DFT results

Sb3Se4 (R-3m)
functional: r²SCAN+D3(BJ)
volume: 27 Å³ per atom

Ta3MoW2C3 (P3m1, trigonal)
functional: DFT (LDA)
density of states within about 0.2 eV of the Fermi level: 0.333 states/eV per atom

ScZrP2 (Imma, orthorhombic)
functional: DFT-PBEsol
volume: 18 Å³ per atom

NbVO5 (P4/nmm, tetragonal), -1% [001] uniaxial strain
functional: DFT-PBEsol
hole mass (harmonic mean over directions): 2.010 m_e

Pt2PdCo3 (P3m1, trigonal)
functional: DFT-PBEsol
lowest optical phonon at the zone centre (negative if imaginary): 48.47 cm⁻¹

MoSn3S6Se2 (Pm)
functional: rev-vdW-DF2
density: 4.831 g/cm³
mean distance to the nearest neighbour: 2.524 Å
lattice constant a: 6.537 Å
lattice constant b: 3.626 Å
lattice constant c: 11.63 Å
β of the conventional cell: 90.70 °

rhombohedral Bi (R-3m), +1% biaxial strain in the (10-10) plane
functional: WC
volume: 35 Å³ per atom
measured: unstrained Bi (R-3m): volume = 35.39 Å³/atom (diffraction)

Co2NiCu2Al5 (Cm, monoclinic)
functional: SevenNet-l3i5 (machine-learned potential)
bulk modulus: 135 GPa

MoW3Rh8 (Cm), Imm2 order
functional: DFT-HSE06
calculated band gap: 0.0 eV

TiMo2TaSi4 (Pmm2), +2.4% biaxial strain in the (100) plane
functional: vdW-DF3-opt1
density of states within about 0.2 eV of the Fermi level: 0.496 states/eV per atom

Y2SiCrO8 (I-4, tetragonal), pressure: 4 GPa
functional: HSE06+BSE
binding energy of the lowest direct exciton: 0.623 eV

Pb3ZnHg2Te6 (Cmmm, orthorhombic)
functional: DFT-PBEsol
formation energy: -0.2 eV per atom